When ScInS₂ (R-3m, no. 166) is calculated with G0W0 from r2SCAN (with r2SCAN's spin-orbit coupling added), the calculated least direct gap by G0W0 with spin-orbit coupling is 2.58 eV and the calculated excess of the least direct gap over the band gap by G0W0 with spin-orbit coupling is 1.43 eV.
We ran r²SCAN on RbLaZnTe₃ (Cmcm, no. 63) and found that its volume is 38 Å³/atom.
We ran HSE on KSCN (Pbcm) and found that its calculated band gap is 5.2 eV.
When Ag₂CdSiS₄ (I-42m, no. 121) is calculated with HSE, the calculated band gap is 2.1 eV. As measured, Ag2CdSiS4 (Pmn21) has a band gap of 2.56 eV (powder, diffuse reflectance).
When ordered Zr₀.₅Ti₀.₅B₂ (P6/mmm, no. 191) is calculated with r²SCAN, the density is 5.37 g/cm³, the energy above competing phases is 19 meV/atom, the cohesive energy is 6.93 eV/atom and the states at Fermi level is 0.11 per eV per atom.
When a (001)-oriented surface of Ni₃Cu₆Ag₂Au₂Al₆ (I4/mmm, no. 139) (non-spin-polarized) is calculated with r²SCAN, the surface energy is 0.9 J/m2.
When NaCa₃AlAs₂Se₂ (C2/c, no. 15) is calculated with an optimally tuned hybrid (PBE-based), the tuned share of exact exchange at short range is 31.7 % and the spread of the Wannier function that it's tuned on is 3.05 Å².
When calcium orthosilicate (R-3, no. 148) is calculated with a hybrid's calculation of manganese's light (HSE06 ΔSCF on r2SCAN+U's structure, scaled to measurement), the energy of Mn²⁺'s emission is 1.95 eV.
We ran r²SCAN on OsPd₁₁Au₄Sn₁₆ (P-3m1, no. 164) and found that its magnetic moment is 0.0 μB/atom.
When CoAl (Imma) is calculated with r²SCAN, the energy of the cheapest swap of two unlike atoms is 1.42 eV.
We ran r2SCAN+U on Mg₃₂CrV₇O₄₀ (P4/m, no. 83) and found that its bulk modulus is 170 GPa.
When a (100)-oriented surface of La₃TiO₆ (Cmc2₁, no. 36) is calculated with r2SCAN+U+rVV10, the surface energy is 1.1 J/m2.
When In2Al2C (P-3m1) is calculated with r²SCAN, the density is 5.54 g/cm³, the cohesive energy is 3.87 eV/atom and the states at Fermi level is 0.292 per eV per atom.
We ran r2SCAN+rVV10 on B2AsP (Cmmm) and found that its bulk modulus is 144 GPa.
We ran r²SCAN on VBO₄ (I-4, no. 82) and found that its density is 2.49 g/cm³, its energy above competing phases is 17 meV/atom and its cohesive energy is 6.19 eV/atom.
We ran r²SCAN on Ca₃Hf₅Zr₂N₁₀ (R-3m, no. 166) and found that its volume is 12 Å³/atom.
When TaVN₂ (P-6m2, no. 187) is calculated with r²SCAN, the magnetic moment is 0.0 μB/atom.
We ran r²SCAN on the (001) surface of NiCu2Ag3Al2 (P4/nmm) (no spin) and found that its work function is 4.2 eV.
We ran r2SCAN+rVV10 on Cs₂HgSe₂ (Pbam, no. 55) and found that its shear modulus is 7 GPa and its Young's modulus is 18 GPa.
We ran HSE on Ag2BiCuAl4O12 (Immm) and found that its calculated band gap is 2.2 eV.
When lithium metavanadate (P2₁/c, no. 14) is calculated with r2SCAN+U, the bulk modulus is 46 GPa.
When Ba₃Pt₂ZrO₉ (P6₃/mmc, no. 194) is calculated with HSE, the calculated least direct gap is 3.69 eV.
When BiAl2Se4 (P4/nnc) is calculated with r2SCAN+rVV10, the shear modulus is 21 GPa and the Young's modulus is 50 GPa.
We ran r²SCAN on Ti₇N₈ (Cmmm, no. 65) and found that its formation energy is -1.8 eV/atom.